Simulation summary

We ran MS0 on ordered In0.5Al0.5Sb (P-4m2) (-0.8% biaxial strain in the (001) plane) and found that its calculated direct band gap is 0.807 eV. When AuBiOSe (Cmme) (on the lattice of AuBiOS) is calculated with HSE06 hybrid DFT (remark: doubtful), the calculated energy band gap is 0.21 eV. When L12 Ag3Mg (Pm-3m) is calculated with HSE06 hybrid DFT, the formation energy from the elements is -0.14 eV/atom. When LiAlSnPbO6 (R3) is calculated with r2SCAN meta-GGA, the orientationally averaged effective hole mass (harmonic average) is 2.145 m_0, the maximum zone-centre phonon frequency ω_max of the modelled cell is 664.5 1/cm and the formation energy referenced to the R3 phases of LiAlPb2O6 and LiAlSn2O6 is -2.765 meV atom⁻¹. We ran MACE-MPA-0 (machine-learned potential) on K2GaYO4 (P2/m) (on the lattice of K2GaInO4) (remark: without LO-TO splitting) and found that its highest-frequency Γ mode without LO–TO splitting is 549 1/cm. We ran PET-OMat-S (machine-learned potential) on Cd3GeN (Pm-3m) and found that its bulk modulus B_0 is 67 GPa. When CaAl2O4 (P2_1/m) (+2.4% uniaxial strain along [100], other dimensions held) is calculated with B1WC, the calculated direct band gap is 6.571 eV. We ran r2SCAN meta-GGA on Ta3Nb3As3SbP2 (C2) and found that its cell volume per atom is 17.6 A^3/atom. We ran SCAN on Ba2CaMgZn2Se6 (C2/m) and found that its calculated direct band gap is 2.534 eV. When LiYC (F-43m) is calculated with HSE06 hybrid DFT, the average electron effective mass is 1.20 m_0. When LaCr2Si2C (P4/mmm) (+1% uniaxial strain along [001]) is calculated with DFT (PBEsol) (remark: without LO-TO splitting), the highest-frequency Γ mode without LO–TO splitting is 557 1/cm. When VNb6In (Pm-3) is calculated with DFT (PBEsol), the lowest optical-branch frequency at the BZ center (negative for an imaginary mode) is 109.4 1/cm, the λ is 0.466 and the mean free path l_e of conduction electrons at 300 K is 2.364 nm. We ran DFT-LDA on inverse perovskite Ti3InN (-2% biaxial strain in the (001) plane) (remark: doubtful) and found that its strain-induced change in total energy is 4.659 meV atom⁻¹. We ran r2SCAN meta-GGA on Pd2Ag2Al (I4/mmm) (+4.5% shear strain between [100] and [001]) and found that its lowest optical-branch frequency at the BZ center (negative for an imaginary mode) is 75.69 1/cm. We ran r2SCAN+rVV10 on Ti2NbMo3 (Pm) and found that its D(E) averaged from about 0.4 eV below to about 0.4 eV above E_F is 0.862 states/eV per atom. When Ca2CuO3 (Immm) is calculated with CHGNet 0.3.0 (machine-learned potential), the cell volume per atom is 12.8 A^3/atom. In experiments on Ca2CuO3 (Immm), the volume is 12.56 Å³/atom (diffraction).